{"compound": "AlB5N6", "space_group": "P3m1", "method": "PBE", "cell volume per atom [Å³/atom]": 6.7}
{"compound": "HfMo2TiO8", "space_group": "P2/m, #10", "system": "+1% [001] uniaxial strain", "method": "PBEsol", "cell volume per atom [Å³/atom]": 11.4}
{"compound": "In2NP", "space_group": "P-6m2, #187", "method": "PBE+D3(BJ)", "cell volume per atom [Å³/atom]": 21.0}
{"compound": "Hg2Zn6S7Se", "space_group": "P3m1, #156", "method": "PBE", "cell volume per atom [Å³/atom]": 22.1}
{"compound": "InGaSb2", "space_group": "R-3m, #166", "method": "PET-MAD-S 1.6 (machine-learned potential)", "cell volume per atom [Å³/atom]": 25.8}
{"compound": "MnFe2Ni3", "space_group": "Pmmm, #47", "system": "ε_biax = +1.5% in the (100) plane", "method": "r2SCAN", "remark": "doubtful: it relaxed to a cell whose proportions differ from the given one's by over 8%", "cell volume per atom [Å³/atom]": 11.8}
{"compound": "Ba2TiRuO6", "space_group": "Fm-3m, #225", "method": "r2SCAN", "cell volume per atom [Å³/atom]": 12.8}
{"compound": "IrCoNiSi6", "space_group": "P3m1, #156", "system": "external pressure of 4.5 GPa", "method": "PBEsol", "cell volume per atom [Å³/atom]": 13.2}
{"compound": "Ga", "space_group": "Fm-3m", "method": "LAK", "cell volume per atom [Å³/atom]": 18.5, "measured": "Ga (Cmcm): volume 18.68 Å³/atom (257 K, diffraction)"}
{"compound": "In4P3Sb", "space_group": "Amm2", "method": "GFN1-xTB (tight binding)", "cell volume per atom [Å³/atom]": 28.2}
{"compound": "Ga4TeSe2S", "space_group": "P3m1", "system": "+0.5% uniaxial strain along [11-20]", "method": "SevenNet-l3i5+D3(BJ) (machine-learned potential)", "cell volume per atom [Å³/atom]": 25.5}
{"compound": "TaNbMo2S8", "space_group": "Imm2", "system": "+1% biaxial strain in the (010) plane", "method": "PBE+D3(BJ)", "cell volume per atom [Å³/atom]": 18.3}
{"compound": "CoAg", "space_group": "P-6m2, #187", "method": "PBE", "cell volume per atom [Å³/atom]": 14.6}
{"compound": "Hg2ZnSTe2", "space_group": "P3m1, #156", "method": "MACE-MPA-0+D3(BJ) (machine-learned potential)", "cell volume per atom [Å³/atom]": 29.9}
{"compound": "Ga6PNAs3Sb", "space_group": "Cm, #8", "system": "ε_biax = +0.5% in the (010) plane", "method": "PBE", "cell volume per atom [Å³/atom]": 22.0}
{"compound": "In5NP3As", "space_group": "Imm2, #44", "method": "GFN1-xTB (tight binding)", "cell volume per atom [Å³/atom]": 24.7}
{"compound": "Ti2VWSi8", "space_group": "C222, #21", "system": "ε_biax = -2% in the (001) plane", "method": "r2SCAN", "cell volume per atom [Å³/atom]": 13.0}
{"compound": "Ru2Rh", "space_group": "Cmcm", "system": "-1.6% uniaxial strain along [100]", "method": "PBEsol", "cell volume per atom [Å³/atom]": 13.3}
{"compound": "ZrAu2", "space_group": "I4/mmm, #139", "method": "SevenNet-0 (machine-learned potential)", "cell volume per atom [Å³/atom]": 19.3}
{"compound": "InGaO3", "space_group": "Cm, #8", "system": "+1.6% [001] uniaxial strain", "method": "PBEsol", "cell volume per atom [Å³/atom]": 12.0, "measured": "unstrained InGaO3 (P63/mmc): volume 11.42 Å³/atom (diffraction)"}
{"compound": "R-phase BiFeO3", "system": "+0.5% [11-20] uniaxial strain", "method": "PBE", "remark": "not the ground state", "cell volume per atom [Å³/atom]": 12.4, "measured": "unstrained BiFeO3 (R3c): volume 12.47 Å³/atom (295 K, diffraction)"}
{"compound": "Pr2Fe3Ga9", "space_group": "Cmcm", "method": "PBE", "cell volume per atom [Å³/atom]": 17.1}
{"compound": "zinc-blende CdS", "method": "PBEsol", "cell volume per atom [Å³/atom]": 24.9, "measured": "volume 24.81 Å³/atom (diffraction)"}
{"compound": "PbSi7C4Ge4", "space_group": "P3m1", "method": "PBEsol", "cell volume per atom [Å³/atom]": 16.3}